Calculated properties

monoclinic Pt1 Se2 Te2 Zr1 (No. 6)
functional: GGA-PBE
calculated energy band gap: 0.0 eV

rock-salt BaSe (Fm-3m)
functional: r²SCAN
calculated minimum direct energy gap: 2.594 eV
experiment: smallest direct gap = 3.66 eV (NaCl structure, 2 K, at X)

tetragonal Ba1 Ge1 Li2 S4 (No. 121)
functional: HSE06@PBE
calculated minimum direct energy gap: 3.262 eV
experiment: band gap = 3.66 eV (powder)

beta-yttrium disilicate
functional: HSE
calculated largest energy gap near the Fermi level: 6.606 eV
calculated HOMO-LUMO gap: 6.606 eV

monoclinic Al6 As2 P1 Sb3 (No. 6)
functional: mBJ
effective mass of electrons: 0.24 m_e

monoclinic In2 S1 Se1 (No. 12), nanosheet, 2-layer
functional: LAK
ionization energy: 5.9 eV

tetragonal Mg1 Mo1 O6 Pb2 (No. 87)
functional: CHGNet 0.3.0 (machine-learned potential)
mean atomic volume: 13 Å3/atom

As2Se3 (C2/m), sheet, 1 layer
functional: PBE+rVV10L
remark: doubtful: it includes the strain energy of another functional's geometry
ΔE_f: -0.1 eV atom⁻¹

rhombohedral Br1 K1 O3 (No. 160)
functional: PBEsol+D3(BJ)
average electronic part of the relative permittivity: 2.923
static refractive index n(0) averaged over directions: 1.710
signed birefringence (n_ε − n_ω): -0.137
experiment: refractive index = 1.599 (trigonal, at 589 nm, along c)

tetragonal Fe5 Ni4 Pt1 (No. 123)
functional: GGA-PBEsol
mean atomic volume: 11 Å3/atom

1T-TiSe2 (P-3m1)
functional: vdW-DF-C09
N(E) within ~0.4 eV of E_F: 0.303 states/eV per atom

trigonal Hf2 Se3 Te1 (No. 156)
functional: PBE+D3(BJ)
mean atomic volume: 25 Å3/atom

hexagonal VN (vanadium nitride) (No. 194)
functional: GGA-PBEsol
N(E) within ~0.2 eV of E_F: 0.499 states/eV per atom
mean magnitude of the group velocity on the Fermi surface: 2.695 10⁵ m/s

tetragonal LuNi2B2C (lutetium nickel borocarbide) (No. 139), sulfur-on-boron substitution, 1 in every 10 substituted
functional: GGA-PBE
N(E) within ~0.4 eV of E_F: 0.408 states/eV per atom

HfSTe (P3m1), sheet, 1 layer
functional: optB86b-vdW
remark: doubtful: it includes the strain energy of another functional's geometry
ΔE_f: -1.2 eV atom⁻¹

cubic Laves phase HfW2, zirconium-on-hafnium substitution, 1 in every 8 substituted
functional: optB86b-vdW
remark: doubtful: it includes the strain energy of another functional's geometry
substitutional energy: 0.1 eV

tetragonal C1 Hf1 N1 Nb1 (No. 123)
functional: PET-OMat-S (machine-learned potential)
mean atomic volume: 12 Å3/atom

monoclinic As1 B1 Ca1 (No. 12), (010) surface, 5.3 Å thick film
functional: GGA-PBEsol
remark: doubtful
N(E) within ~0.2 eV of E_F: 0.378 states/eV per atom

trigonal S1 Sn1 Te1 (No. 156), nanosheet, 1-layer
functional: r2SCAN+D3(BJ)
cleaving energy: 0.3 J/m^2

C15 CaNi2 (Fd-3m), Hf substituting for Ca, 1 in 8
functional: GGA-PBEsol
substitutional energy: -0.8 eV

TiN (titanium nitride)
functional: rev-vdW-DF2
remark: doubtful: it includes the strain energy of another functional's geometry
ΔE_f: -1.9 eV atom⁻¹
experiment: formation enthalpy = -80.5 kcal/mol (face-centred cubic)

orthorhombic Ni2Ge (dinickel germanide) (No. 62), (001) surface, 3.6 Å thick film
functional: LDA
work function: 4.6 eV

SnO2 (tin dioxide), (110) slab, approximately 7 Å thick
functional: LDA
ionization energy: 6.9 eV

Ge5Si3 (P3m1), B substituting for Si (site 1 of 6), 1 in 18
functional: GGA-PBEsol
lattice parameter a: 3.910 angstrom
lattice constant c: 25.81 angstrom
mean dopant-site bond length (CN = 4): 2.094 angstrom
per-atom volume change ΔV/V_0: -1.881 %

TiNbSi4 (F222), (110) surface, 8.3 Å film
functional: GGA-PBEsol
work function: 4.3 eV

TiTaC (R3m)
functional: GGA-PBEsol
lattice parameter a: 3.086 angstrom
lattice constant c: 14.48 angstrom
ρ: 10.04 g cm⁻³
average nearest-neighbor distance ⟨d_NN⟩: 2.119 angstrom
minimum nearest-neighbour distance: 2.098 angstrom

Hf2TiVO8 (Cm), N substituting for O (next to 1 Hf, 1 Ti and 1 V), 12.5% N
functional: r2SCAN0
calculated largest energy gap near the Fermi level: 3.859 eV
calculated HOMO-LUMO gap: 3.859 eV
total spin magnetic moment of the cell: 0.000 μ_B
maximum local spin moment: 0.000 μ_B

hexagonal Mo1 S4 Ti1 (No. 187), neutral missing sulfur atom (next to 3 Mo), supercell of 24 atoms
functional: GFN1-xTB (tight binding)
remark: doubtful: it relaxed to a cell whose proportions differ from the given one's by over 8%
N(E) within ~0.4 eV of E_F: 0.512 states/eV per atom

trigonal Hf1 N2 Ti1 (No. 156)
functional: GGA-PBEsol
N(E) within ~0.4 eV of E_F: 0.346 states/eV per atom

monoclinic Al1 As5 Ga3 In2 P1 (No. 8)
functional: rSCAN
effective mass of electrons: 0.08 m_e

trigonal Mo1 S3 Se1 Ti1 (No. 156), chlorine-on-sulfur substitution (site 3 of 3), 1 in every 12 substituted
functional: PBE+D3(BJ)
lattice parameter a: 3.252 angstrom
lattice constant c: 12.07 angstrom
mean dopant-site bond length (CN = 3): 2.512 angstrom
per-atom volume change ΔV/V_0: 0.902 %

orthorhombic Al1 N3 Sc2 (No. 71), (001) surface, 9.2 Å thick film
functional: GGA-PBE
specific surface energy: 2.5 J/m^2